Calculated properties

At the QSGW level, Li2TiF6 in P-31m, trigonal shows a calculated energy band gap of 10.53 eV.

At the PBEsol level, InAsO4 in I41/amd shows a Debye characteristic temperature from elastic data of 449.9 K.

At the HSE06 level, AgAuSn in R-3m, rhombohedral (remark: doubtful: it includes the strain energy of another functional's geometry) shows a ΔE relative to F-43m of 20.74 meV atom⁻¹.

At the r2SCAN+rVV10 level, PtPbSeTe in Amm2, orthorhombic shows an average DOS within approximately ±0.4 eV of the Fermi level of 0.473 states/eV per atom and a highest Γ-point phonon frequency of the simulation cell of 207.7 cm⁻¹.

According to HSE06, PtCuPS2 in Cmc21 has an orientationally averaged effective hole mass (harmonic average) of 0.454 m_0.

At the r2SCAN level, SrB2HfO6 in R-3c, rhombohedral shows a static εr of 10.2.

According to r2SCAN+rVV10, CrGa2S4 in P-3m1, trigonal (-0.75% biaxial strain in the (0001) plane) has a magnetic moment per atom of 0.55 μ_B/atom.

According to WC, chalcopyrite AgGaSe2 has a cell volume per atom of 24.5 Å^3/atom. Experiment gives it a volume of 24.42 Å³/atom (diffraction).

At the SCAN+rVV10 level, TlNbOBr4 in C2, monoclinic (+1.8% shear strain between [010] and [100]) shows a calculated energy band gap of 1.35 eV.

At the LDA level, AsSeBr in P21/m, monoclinic shows an E_form of -0.43 eV per atom.

According to HISS, TiTaCu in P4/nmm, tetragonal has an average DOS within approximately ±0.2 eV of the Fermi level of 0.780 states/eV per atom.

At the r2SCAN level, CdZnSSe in P3m1, trigonal shows an E_form of -0.84 eV per atom.